Calculations on ordered CdS₀.₄Te₀.₆ [R3m, rhombohedral] with PET-OMat-S (machine-learned potential) yield an elastic constant C44 of 11.56 GPa, a Poisson's ratio (Hill average) of 0.343, a longitudinal speed of sound in a polycrystal of 3.333 km/s, a transverse speed of sound in a polycrystal of 1.631 km/s and an elastic Debye temperature of 171.6 K. Calculations on WPt₂Ni [I4/mmm, tetragonal] with PET-OMat-S (machine-learned potential) yield an elastic constant C44 of 124.9 GPa, a Poisson's ratio (Hill average) of 0.335, a longitudinal speed of sound in a polycrystal of 4.612 km/s, a transverse speed of sound in a polycrystal of 2.295 km/s and an elastic Debye temperature of 315.6 K. Calculations on Hf₄CN [I-4m2, tetragonal] with PET-OMAD-S (machine-learned potential) yield an elastic constant C44 of 81.72 GPa, a Poisson's ratio (Hill average) of 0.270, a longitudinal speed of sound in a polycrystal of 4.655 km/s, a transverse speed of sound in a polycrystal of 2.613 km/s and an elastic Debye temperature of 344.9 K. Calculations on SrHgSi [P6₃/mmc, hexagonal] with HSE06 yield an elastic constant C44 of 30.14 GPa, a Poisson's ratio (Hill average) of 0.211, a longitudinal speed of sound in a polycrystal of 3.825 km/s, a transverse speed of sound in a polycrystal of 2.316 km/s and an elastic Debye temperature of 256.2 K. With PET-OMAD-S (machine-learned potential), we obtain for rhombohedral GeTe an elastic constant C44 of 40.23 GPa, a Poisson's ratio (Hill average) of 0.227, a longitudinal speed of sound in a polycrystal of 3.440 km/s, a transverse speed of sound in a polycrystal of 2.045 km/s and an elastic Debye temperature of 227.3 K. When it is measured, the Poisson's ratio is 0.27 (resonant ultrasound spectroscopy at room temperature), the longitudinal speed of sound is 3437 m/s, the transverse speed of sound is 1.959 km/s (rhombohedral, ceramic, 300 K, ultrasonic flaw detector) and the Debye temperature is 205 K (trigonal, distorted NaCl, calorimetric, 3-D Debye fit to heat capacity, 50 K to room temperature). Calculations on TiAg5 [P4/mmm] with PET-OMat-S (machine-learned potential) yield an elastic constant C44 of 40.33 GPa, a Poisson's ratio (Hill average) of 0.370, a longitudinal speed of sound in a polycrystal of 3.723 km/s, a transverse speed of sound in a polycrystal of 1.693 km/s and an elastic Debye temperature of 218.0 K. With PET-OMAD-S (machine-learned potential), we obtain for NaMg₂InS₄ [I-42m, tetragonal] an elastic constant C44 of 20.52 GPa, a highest zone-centre vibration of the computed cell of 333.4 cm⁻¹, a Poisson's ratio (Hill average) of 0.371, a longitudinal speed of sound in a polycrystal of 4.895 km/s, a transverse speed of sound in a polycrystal of 2.218 km/s and an elastic Debye temperature of 256.8 K. With PBEsol, we obtain for BaIn2P2 [P63/mmc] an elastic constant C44 of 32.36 GPa, a Poisson's ratio (Hill average) of 0.243, a longitudinal speed of sound in a polycrystal of 4.314 km/s, a transverse speed of sound in a polycrystal of 2.515 km/s and an elastic Debye temperature of 276.1 K.